Computed values

EAM (force field) predicts that TaMo (Pm$\bar{3}$m, #221) (under +5.4% shear between [001] and [110]) has a strain energy per atom of 15.21 meV per atom and a shear stress τ of 5.437 GPa.
GGA-PBE predicts that ordered Hf$_{0.5}$Zr$_{0.5}$ (P$\bar{6}$m2, #187) (P = 4.5 GPa) has a mean density of states in a window of roughly ±0.2 eV centred on E$_{F}$ of 0.888 states/eV per atom.
GGA-PBEsol predicts that Mn$_{5}$Fe$_{5}$B$_{4}$Si$_{2}$ (Cm, #8) (-2% (001) biaxial strain) has a cell length a of 7.606 Å, a b-axis length of 9.919 Å, a lattice constant c of 5.473 Å, a ρ of 7.310 g/cm^3, a mean nearest-neighbor separation of 2.077 Å and a minimum distance from Fe to its nearest neighbors of 2.084 Å.
HSE06@PBE predicts that Pb$_{3}$S$_{2}$Se (P$\bar{3}$m1, #164) (uniaxial strain ∥ [11$\bar{2}$0]: +1.5%) has a calculated minimum direct band gap of 0.593 eV.
GGA-PBE gives MoSiC2 (P63mc) (at 6 GPa) a total density of states (TDOS) at E$_{F}$ of 0.327 states/eV per atom.
WC predicts that SnTi$_{3}$Se$_{8}$ (P$\bar{4}$, #81) (in the unit cell of SnGe$_{3}$Se$_{8}$) has a calculated band-gap energy of 0.9 eV.
HSE06 hybrid DFT gives a 2D sheet of CeTe$_{3}$ (ε$_{biax}$ = +2% in plane) (remark: doubtful: this k-mesh is coarse for a metal) a workfunction of 5.2 eV.
WC predicts that Mg$_{3}$O$_{2}$Se (P$\bar{3}$m1, #164) has a bulk modulus of 107 GPa.
rev-vdW-DF2 predicts that ordered Si$_{2.5}$Ge$_{0.5}$C$_{2}$ (I$\bar{4}$, #82) (-0.5% (001) biaxial strain) has a strain energy per atom of 0.648 meV per atom and a ⟨σ$_{∥}$⟩ (tension positive) of -1.713 GPa.
PET-OMAD-S (machine-learned potential) gives Mg$_{2}$ZnSe$_{2}$S (Cmc2$_{1}$, #36) a heat of formation of -1.1 eV/atom.
revPBE predicts that ScVMo2 (P2/m) has a mean density of states in a window of roughly ±0.2 eV centred on E$_{F}$ of 1.075 states/eV per atom and a mean magnitude of the group velocity on the Fermi surface of 3.543 10⁵ m/s.
MEAM (force field) predicts that 2H-SiC (P63mc) has a Voigt–Reuss–Hill shear modulus of 145.4 GPa, a Hill-averaged Young's modulus of 360.2 GPa, an energy relative to the R$\bar{3}$m phase of -7.28 meV per atom, a Voigt-Reuss-Hill Poisson ratio ν$_{VRH}$ of 0.238, an empirical Vickers hardness estimate of 21.96 GPa and a longitudinal sound speed in the polycrystalline material of 11.47 km s⁻¹. As measured, SiC (6-layer polytype, P63mc) has a Vickers hardness of 23.4 GPa (ceramic, hot pressed 2000 C with 0.83 wt% Al additive, mostly 6H). As measured, SiC (phase not stated) has a shear modulus of 174 GPa and a Poisson's ratio of 0.14 (ceramic). As measured, SiC (α, P63mc) has a Young's modulus of 400 GPa (ceramic, sintered) and a longitudinal speed of sound of 12.06 km/s (ceramic, 1% voids, 3.177 g/cm3).
GGA-PBEsol predicts that V$_{2}$HfTa$_{2}$C$_{5}$ (Immm, #71) (+1.6% biaxial strain in (010), no Poisson relaxation) has a strain energy per atom of 11.77 meV per atom and a ⟨σ$_{∥}$⟩ (tension positive) of 11.61 GPa.
SevenNet-l3i5 (machine-learned potential) predicts that GaAlO$_{3}$ (R3c, #161) (-3% strain along the [0001] axis, no transverse cell relaxation) (remark: without LO-TO splitting) has a highest phonon wavenumber at q = 0 (without LO–TO splitting) of 713 cm⁻¹.
revPBE predicts that a 2D sheet of TiSTe (uniaxial strain of -1.5% in the sheet plane, transverse to the shortest primitive vector) has a mean density of states in a window of roughly ±0.2 eV centred on E$_{F}$ of 0.317 states/eV per atom, a strain energy per atom of 1.637 meV per atom and a uniaxial membrane stress (negative in compression) of -0.857 N/m.
GLLB-SC gives ordered In$_{0.5}$Ga$_{0.5}$P$_{0.5}$As$_{0.5}$ (R3m, #160) (+2% (0001) biaxial strain) a calculated band-gap energy of 0.4 eV.
GGA-PBE predicts that HfNbSi4 (Amm2) (remark: doubtful: it includes the strain energy of another functional's geometry) has a heat of formation of -0.5 eV/atom.
GGA-PBE predicts that KMgP (P4/nmm) has a static k value of 12.
LAK predicts that YScIn$_{2}$N$_{4}$ (Pm, #6) (remark: doubtful: it includes the strain energy of another functional's geometry) has a heat of formation of -0.9 eV/atom.
GW (G₀W₀@PBE) gives HfSnO$_{4}$ (P$\bar{4}$m2, #115) a calculated band-gap energy of 3.1 eV.
LAK predicts that YGaAl$_{2}$N$_{4}$ (C2/m, #12) (+1% strain along the [100] axis, no transverse cell relaxation) (remark: doubtful: it relaxed to a cell whose proportions differ from the given one's by over 8%) has a calculated minimum direct band gap of 2.391 eV.
LAK predicts that YVCu2Si4 (P4mm) has a mean density of states in a window of roughly ±0.2 eV centred on E$_{F}$ of 0.322 states/eV per atom.
GGA-PBE gives zinc-blende CdTe (F-43m) (+1% uniaxial strain along [111]) (remark: without LO-TO splitting) a highest phonon wavenumber at q = 0 (without LO–TO splitting) of 130 cm⁻¹. Experiment gives unstrained CdTe (F-43m) a highest zone-centre phonon of 141 cm⁻¹ (Raman scattering).
PBE+D3(BJ) gives Hf4S7Se (P3m1) (-1.5% biaxial strain in the (0001) plane) a strain energy per atom of 5.196 meV per atom and a ⟨σ$_{∥}$⟩ (tension positive) of -2.586 GPa.
MACE-MPA-0 (machine-learned potential) gives NiCo$_{2}$Ge (Fm$\bar{3}$m, #225) a frequency of the lowest Γ-point optical mode (negative values denote imaginary frequencies) of 175.8 cm⁻¹.
r²SCAN+rVV10 gives barium monoferrite (BaFe$_{2}$S$_{4}$) (+2.4% biaxial strain in (001), no Poisson relaxation) a hole effective mass (harmonic mean over directions) of 2.246 m_e and a highest spin moment of any atom of 3.273 Bohr magnetons.
GGA-PBEsol gives HgMnSSe (R3m, #160) a magnetization M of 0.7 μ_B/atom.
PBE+D3 gives CaMgAsI (Pmm2) (+1% biaxial strain in the (001) plane) a mean atomic volume of 36 Å3/atom.
GGA-PBEsol gives MnNiP (P$\bar{6}$2m, #189) a mean density of states in a window of roughly ±0.2 eV centred on E$_{F}$ of 0.612 states/eV per atom, a DOS spin polarization near E$_{F}$ of -65.54 % and a highest spin moment of any atom of 2.245 Bohr magnetons.
GGA-PBEsol gives ThRh2 (P63/mmc) (at 6 GPa) a mean density of states in a window of roughly ±0.2 eV centred on E$_{F}$ of 0.251 states/eV per atom.
MACE-MPA-0 (machine-learned potential) predicts that HfTi$_{2}$NbSi$_{4}$ (Pmmm, #47) (+1.2% (001) biaxial strain) has a mean atomic volume of 16 Å3/atom.
DFT-LDA predicts that 1T-TiSe$_{2}$ (P$\bar{3}$m1, #164) (P = 6 GPa) has a frequency of the lowest Γ-point optical mode (negative values denote imaginary frequencies) of 152.6 cm⁻¹.